{"formula": "YSI", "sg": "R-3m", "measured": "YSI (hexagonal): density = 4.03 g/cm³ (X-ray density)", "xc": "HSE06+D3", "calculated minimum direct energy gap [eV]": 3.60, "crystallographic density Dx [g/cm³]": 4.62, "E_hull (compound itself excluded from the hull) [meV atom⁻¹]": 15}
{"formula": "Cs2Cu9Se6", "sg": "P2/m", "xc": "r2SCAN", "E_f [eV per atom]": -0.5}
{"formula": "Gd₃O₄F", "sg": "I-4m2", "xc": "r2SCAN", "remark": "the magnetic order is undecided", "largest site-resolved magnetic moment [Bohr magnetons]": 6.87, "saturation magnetisation μ_0M_s [T]": 0.63, "energy by which FM order is favored over the best competing order [meV per magnetic atom]": -4}
{"formula": "4H-SiC, doped with 10^19.25 cm⁻³ Al, grown at 1900 °C with anion share 1", "xc": "VASP (PBEsol)", "base-10 logarithm of the hole concentration per cm³": 18.49, "EA − EV [eV]": 0.160, "log₁₀(solubility/cm⁻³)": 20.43, "dopant chemical potential relative to saturation [eV]": -0.931}
{"formula": "Os₂AlB₂ (105) surface", "sg": "I4/mmm", "xc": "PBE", "surface energy γ [J/m2]": 2.7}
{"formula": "Heusler Au₂HfIn", "xc": "PBE", "crystallographic density Dx [g/cm³]": 14.55, "E_hull (compound itself excluded from the hull) [meV atom⁻¹]": 53, "E_coh [eV per atom]": 4.10, "density of states at the Fermi level [per eV per atom]": 0.30}
{"formula": "ThSiO4", "sg": "I41/amd", "measured": "formation enthalpy = -2118 kJ/mol (by oxide melt solution calorimetry)", "xc": "r2SCAN+rVV10", "E_f [eV per atom]": -3.7}
{"formula": "AgCuO₂", "sg": "C2/m", "xc": "r2SCAN", "E_f [eV per atom]": -0.5}
{"formula": "CsPd4Al2Te2", "sg": "I4/mmm", "xc": "r2SCAN+rVV10", "cell volume per atom [Å3/atom]": 22}
{"formula": "CaI₂", "sg": "P-3m1", "measured": "density = 4 g/cm³ (298 K), cohesive energy = 3.199 eV per atom", "xc": "r2SCAN+rVV10", "crystallographic density Dx [g/cm³]": 4.05, "E_hull (compound itself excluded from the hull) [meV atom⁻¹]": -704, "E_coh [eV per atom]": 3.56}
{"formula": "ilmenite CdSnO₃", "sg": "R-3", "xc": "r2SCAN+rVV10", "total magnetic moment per atom [μB/atom]": 0.0}
{"formula": "Ca2RuH6", "sg": "Fm-3m", "xc": "HSE06", "calculated bandgap [eV]": 3.9}
{"formula": "Mg₄PtO₆", "sg": "C2/m", "xc": "r2SCAN", "E_hull (compound itself excluded from the hull) [meV atom⁻¹]": 26}
{"formula": "AgInTe2", "sg": "I-42d", "measured": "volume = 33.02 Å³/atom (diffraction)", "xc": "r2SCANh", "cell volume per atom [Å3/atom]": 34}
{"formula": "Cs4Al2O5", "sg": "P-3m1", "xc": "HSE06", "calculated minimum direct energy gap [eV]": 3.93}
{"formula": "ZnSe", "measured": "band gap = 2.8 eV (0 K)", "xc": "DD-RSH-CAM with spin-orbit coupling", "calculated bandgap [eV]": 3.0}
{"formula": "CsLiSO₄", "sg": "Pnma", "xc": "G0W0@r2SCAN", "minimum over k of Ec(k) − Ev(k) in r2SCAN-based G0W0 [eV]": 8.94, "smallest vertical gap minus band gap by single-shot GW on r2SCAN orbitals [eV]": 0.00}
{"formula": "Ac₂SbTe", "sg": "P4/mmm", "xc": "r2SCAN", "total magnetic moment per atom [μB/atom]": 0.0}
{"formula": "ZrTiSi₃Sb", "sg": "Cmcm", "xc": "r2SCAN", "cell volume per atom [Å3/atom]": 17}
{"formula": "YAgSe2", "sg": "P212121", "xc": "HSE06", "calculated bandgap [eV]": 2.0}
{"formula": "ScRhSi", "sg": "Pnma", "xc": "r2SCAN", "total magnetic moment per atom [μB/atom]": 0.0}
{"formula": "CsCl-type RuSi", "sg": "Pm-3m", "case": "(110) surface", "xc": "PBE", "surface energy γ [J/m2]": 1.6}
{"formula": "antiperovskite Li₃OCl", "xc": "r2SCAN+rVV10", "total magnetic moment per atom [μB/atom]": 0.0}
{"formula": "Ir(111) (ε = +1.8%, T = 180 °C)", "xc": "VASP (RPBE)", "d-band center εd [eV]": -2.04, "lowest second-layer exchange energy [eV]": 0.00, "ΔE_ads(CO) [eV]": -1.66, "M–CO stretching frequency of atop CO [cm⁻¹]": 512, "vibrational frequency of the C–O stretch of CO on the atop site [cm⁻¹]": 2056}